Computed values

crystal; symmetry; case; observed; theory; volume per atom [Å³/atom]
rhombohedral MoNW; R3m, #160; at 6 GPa; -; AM05; 11.7
WC-type NNb; -; -0.5% biaxial strain in the (0001) plane; unstrained NNb (P-6m2): volume = 10.44 Å³/atom (diffraction); r2SCAN; 10.8